First-principles data

We ran DFT-r2SCAN on Gd8RhTa7O32 (space group P1, triclinic) (remark: the magnetic order is undecided) and found that its max. atomic moment is 6.87 Bohr magnetons, its μ_0M_s is 0.04 T and its E(lowest non-FM order) − E(FM) is -5 meV per magnetic atom.
We ran r2SCAN+U on FeIn2SnO6 (space group Ibca, orthorhombic) and found that its max. atomic moment is 3.46 Bohr magnetons, its μ_0M_s is 0.00 T and its E(lowest non-FM order) − E(FM) is -3 meV per magnetic atom.
When V3O2(BO3) (space group P21212, orthorhombic) is calculated with DFT-HSE06, the max. atomic moment is 2.15 Bohr magnetons and the μ_0M_s is 0.00 T.
We ran r2SCAN+U on PtW7O24 (space group P-1) and found that its max. atomic moment is 0.57 Bohr magnetons, its μ_0M_s is 0.00 T and its E(lowest non-FM order) − E(FM) is -7 meV per magnetic atom.
When Fe2Co2BAs2 (space group I4/m) is calculated with DFT-r2SCAN, the max. atomic moment is 2.41 Bohr magnetons, the μ_0M_s is 0.00 T, the absolute value of the spin polarization at EF is 0.00 % and the E(lowest non-FM order) − E(FM) is -25 meV per magnetic atom.
When LuNb3O6 (space group R-3, rhombohedral) is calculated with DFT-r2SCAN, the max. atomic moment is 0.11 Bohr magnetons, the μ_0M_s is 0.00 T and the E(lowest non-FM order) − E(FM) is -11 meV per magnetic atom.
When TiTa6V12WS38 (space group P1, triclinic) is calculated with DFT-r2SCAN (remark: the magnetic order is undecided), the max. atomic moment is 1.78 Bohr magnetons, the μ_0M_s is 0.00 T, the absolute value of the spin polarization at EF is 0.00 % and the E(lowest non-FM order) − E(FM) is -20 meV per magnetic atom.
When HfMn26Co27 (space group Pm-3m) is calculated with DFT-r2SCAN, the max. atomic moment is 3.10 Bohr magnetons, the μ_0M_s is 1.98 T, the absolute value of the spin polarization at EF is 81 % and the E(lowest non-FM order) − E(FM) is 15 meV per magnetic atom.
When MnGeO4 (space group Cmmm, orthorhombic) is calculated with r2SCAN+U, the max. atomic moment is 2.57 Bohr magnetons, the μ_0M_s is 0.00 T and the E(lowest non-FM order) − E(FM) is -7 meV per magnetic atom.
When Ni3RhPt2 (space group P2/m, monoclinic) is calculated with DFT-r2SCAN, the max. atomic moment is 1.01 Bohr magnetons, the μ_0M_s is 0.64 T, the absolute value of the spin polarization at EF is 54 % and the E(lowest non-FM order) − E(FM) is 23 meV per magnetic atom.
We ran DFT-r2SCAN on CuIr24O52 (space group C2/m, monoclinic) and found that its max. atomic moment is 0.40 Bohr magnetons, its μ_0M_s is 0.00 T, its absolute value of the spin polarization at EF is 0.00 % and its E(lowest non-FM order) − E(FM) is -11 meV per magnetic atom.
We ran r2SCAN+U on K3ZnW2O9 (space group Cmme, orthorhombic) and found that its max. atomic moment is 0.82 Bohr magnetons, its μ_0M_s is 0.00 T and its E(lowest non-FM order) − E(FM) is -4 meV per magnetic atom.
We ran r2SCAN+rVV10 on Ti6ZnSb (space group P-6m2, hexagonal) (remark: the magnetic order is undecided) and found that its max. atomic moment is 0.32 Bohr magnetons, its μ_0M_s is 0.00 T, its absolute value of the spin polarization at EF is 0.00 % and its E(lowest non-FM order) − E(FM) is -1 meV per magnetic atom.
When FeGa7N8 (space group P3m1, trigonal) is calculated with DFT-r2SCAN, the max. atomic moment is 3.60 Bohr magnetons, the μ_0M_s is 0.00 T and the E(lowest non-FM order) − E(FM) is -32.3 meV per magnetic atom.
When MnN (space group P4/mmm, tetragonal) is calculated with r2SCAN+U (remark: the magnetic order is undecided), the max. atomic moment is 3.83 Bohr magnetons, the μ_0M_s is 0.23 T, the absolute value of the spin polarization at EF is 24 % and the E(lowest non-FM order) − E(FM) is -128 meV per magnetic atom. Experimentally, MnN (θ, tetragonally distorted rocksalt, I4/mmm) has an ordered moment of 3.3 μB (for Mn, 298 K, neutron powder diffraction).
When LiFeIr3Al (space group P3m1, trigonal) is calculated with DFT-r2SCAN, the max. atomic moment is 3.25 Bohr magnetons, the μ_0M_s is 0.00 T, the absolute value of the spin polarization at EF is 0.00 % and the E(lowest non-FM order) − E(FM) is -121 meV per magnetic atom.
When Y2RuO6 (space group P21/c, monoclinic) is calculated with DFT-r2SCAN, the max. atomic moment is 1.01 Bohr magnetons, the μ_0M_s is 0.00 T and the E(lowest non-FM order) − E(FM) is -5 meV per magnetic atom.
When Ti12Co14Al33 (space group R-3m, rhombohedral) is calculated with DFT-r2SCAN (remark: the magnetic order is undecided), the max. atomic moment is 0.26 Bohr magnetons, the μ_0M_s is 0.05 T and the absolute value of the spin polarization at EF is 33 %.
We ran r2SCAN+rVV10 on MoIn31Sn16Te16 (space group P2) and found that its max. atomic moment is 2.19 Bohr magnetons, its μ_0M_s is 0.00 T and its E(lowest non-FM order) − E(FM) is -3 meV per magnetic atom.
We ran DFT-r2SCAN on TiVInC (space group P63mc, hexagonal) (remark: the magnetic order is undecided) and found that its max. atomic moment is 0.44 Bohr magnetons, its μ_0M_s is 0.00 T, its absolute value of the spin polarization at EF is 0.00 % and its E(lowest non-FM order) − E(FM) is -2 meV per magnetic atom.
We ran r2SCAN+U on InWO4 (space group P2/c, monoclinic) and found that its max. atomic moment is 0.42 Bohr magnetons, its μ_0M_s is 0.00 T and its E(lowest non-FM order) − E(FM) is -19.6 meV per magnetic atom.
When Fe4Ni5Al10 (space group I4/m, tetragonal) is calculated with DFT-r2SCAN, the max. atomic moment is 1.51 Bohr magnetons, the μ_0M_s is 0.00 T, the absolute value of the spin polarization at EF is 0.00 % and the E(lowest non-FM order) − E(FM) is -60 meV per magnetic atom.
When Mn7Ni5Al4 (space group P-43m) is calculated with DFT-r2SCAN, the max. atomic moment is 3.62 Bohr magnetons, the μ_0M_s is 0.36 T, the absolute value of the spin polarization at EF is 0.00 % and the E(lowest non-FM order) − E(FM) is -70 meV per magnetic atom.
We ran r2SCAN+rVV10 on YFe2 (space group P-3m1, trigonal) and found that its max. atomic moment is 2.64 Bohr magnetons, its μ_0M_s is 0.95 T, its absolute value of the spin polarization at EF is 46 % and its E(lowest non-FM order) − E(FM) is 73 meV per magnetic atom. Experimentally, YFe2 (Fd-3m) has a saturation moment per atom of 1 μB (10 K, saturation magnetisation). Experimentally, YFe2 (MgCu2 type, Fd-3m) has an ordered moment of 1.77 μB (for Fe).
We ran DFT-r2SCAN on UCo2AsN (space group Cmcm) and found that its max. atomic moment is 1.71 Bohr magnetons, its μ_0M_s is 0.00 T and its absolute value of the spin polarization at EF is 25 %.
When Ba2CeN2 (space group R-3m, rhombohedral) is calculated with r2SCAN+rVV10, the max. atomic moment is 0.52 Bohr magnetons, the μ_0M_s is 0.00 T, the absolute value of the spin polarization at EF is 0.00 % and the E(lowest non-FM order) − E(FM) is -8 meV per magnetic atom.
When Ni5Ta3O12 (space group R3c, rhombohedral) is calculated with DFT-r2SCAN (remark: the magnetic order is undecided), the max. atomic moment is 1.60 Bohr magnetons, the μ_0M_s is 0.49 T, the absolute value of the spin polarization at EF is 100 % and the E(lowest non-FM order) − E(FM) is 1 meV per magnetic atom.
We ran r2SCANh on Mn11AuSe12 (space group C2/m, monoclinic) and found that its max. atomic moment is 4.44 Bohr magnetons and its μ_0M_s is 0.10 T.
When Cu13O7 (space group P-1) is calculated with r2SCAN+U (remark: the magnetic order is undecided), the max. atomic moment is 0.41 Bohr magnetons, the μ_0M_s is 0.05 T, the absolute value of the spin polarization at EF is 100 % and the E(lowest non-FM order) − E(FM) is -1 meV per magnetic atom.
When LiZn6Mo16TcO56 (space group P1) is calculated with DFT-r2SCAN (remark: the magnetic order is undecided), the max. atomic moment is 2.08 Bohr magnetons.
We ran DFT-r2SCAN on B20 FeGe (space group P213, cubic) and found that its max. atomic moment is 2.26 Bohr magnetons, its μ_0M_s is 0.00 T, its absolute value of the spin polarization at EF is 0.00 % and its E(lowest non-FM order) − E(FM) is -16.3 meV per magnetic atom. When it is measured, the ordered moment is 1 μB (cubic B20, for Fe, quoted from earlier work) and the saturation moment per atom is 0.5 μB (cubic B20).
We ran DFT-r2SCAN on Cu2V6O15 (space group P-1, triclinic) (remark: the magnetic order is undecided) and found that its max. atomic moment is 0.40 Bohr magnetons, its μ_0M_s is 0.03 T, its absolute value of the spin polarization at EF is 17 % and its E(lowest non-FM order) − E(FM) is -3 meV per magnetic atom.